tetragonal ZnKSb (P4/nmm) | hybrid DFT (HSE06) | volume per atom 29.2 Å³/atom; vs experimental value: ZnKSb (P63/mmc): volume = 31.24 Å³/atom (diffraction)